Computed values

At the CHGNet 0.3.0 (machine-learned potential) level, cadmoselite (CdSe) shows a V/N of 29.9 Å³ per atom. Experiment gives CdSe (P63mc) a volume of 28.05 Å³/atom (diffraction).

According to PET-OMAD-S (machine-learned potential), trigonal BInP₂ (#156) (remark: without LO-TO splitting) has a highest Γ-point phonon frequency of 692 1/cm.

According to PBEsol, NiCuGa (P3m1) has a K0 of 150 GPa.

According to PET-OMAD-S (machine-learned potential), SnN3 (R-3m) has a modulus of rigidity (Hill average) of 39.22 GPa, a Hill-averaged Young's modulus of 103.9 GPa, an elastic stiffness c11 of 161.3 GPa, an elastic stiffness c12 of 97.86 GPa, an elastic stiffness c13 of 44.92 GPa and an elastic stiffness c33 of 191.7 GPa.

According to PBEsol, K3AuO (Pm-3m) (at 3 GPa) (remark: without LO-TO splitting) has a highest Γ-point phonon frequency of 306 1/cm.

According to PBEsol, B1 MgO (ε_biax = -2.4% in the (001) plane) has a lowest ω_opt(Γ) (< 0 if imaginary) of 323.5 1/cm.

At the PBEsol level, tetragonal Pb₂Se₂TeZn (#139) shows a ΔHf of -0.37 eV per atom.

According to PET-OMAD-S (machine-learned potential), rhombohedral In₂NP (#160) has an elastic stiffness c44 of 27.72 GPa, a Voigt-Reuss-Hill Poisson ratio ν_VRH of 0.326, an empirical Vickers hardness estimate of 5.094 GPa, a polycrystalline longitudinal sound velocity of 4.803 km/s, an aggregate shear-wave velocity VS of 2.443 km/s and a Debye temperature from elastic constants of 299.4 K.

According to PBEsol, CsCl-type CaTl has a ρ_calc of 7.318 g/cc, a mean nearest-neighbour distance of 3.303 angstrom, a unit-cell edge length a of 3.814 angstrom and a Tl-site bond length averaged over the 8 nearest neighbours of 3.303 angstrom. When it is measured, a = 3.855 Å (CsCl type).

At the PBE level, cubic Al₄PSb₃ (#215) shows a V/N of 27.8 Å³ per atom.

According to PET-MAD-S 1.6 (machine-learned potential), tetragonal Ge₂TiW (#99) has an elastic stiffness c44 of 68.60 GPa, a Voigt-Reuss-Hill Poisson ratio ν_VRH of 0.252, a polycrystalline longitudinal sound velocity of 5.157 km/s, an aggregate shear-wave velocity VS of 2.968 km/s and a Debye temperature from elastic constants of 393.3 K.

At the HSE06@PBE level, zinc-blende AlP shows a calculated bandgap of 2.31 eV. In the lab, it shows a band gap of 2.45 eV (300 K).

According to PBE, tetragonal AsSiTa (#129) has a ΔHf of -0.51 eV per atom.

At the PET-MAD-S 1.6 (machine-learned potential) level, trigonal Be₂HgP₂ (#164) shows a lowest ω_opt(Γ) (< 0 if imaginary) of -50.83 1/cm.

According to SCAN, cubic InP (#216) (+3% uniaxial strain parallel to [001]) has an electron band mass of 0.07 m_e. Experiment gives unstrained InP (F-43m) an electron mass of 0.08 m_e (300 K).

According to PBEsol, 2H-SZn has a unit-cell edge length a of 3.779 angstrom, a unit-cell parameter c of 6.202 angstrom, a ρ_calc of 4.220 g/cc and a mean nearest-neighbour distance of 2.317 angstrom. In experiments on it, a = 3.811, c = 6.234 Å (wurtzite, artificial material, X-ray diffraction) and the density is 4.09 g/cm³ (wurtzite 2H, X-ray density).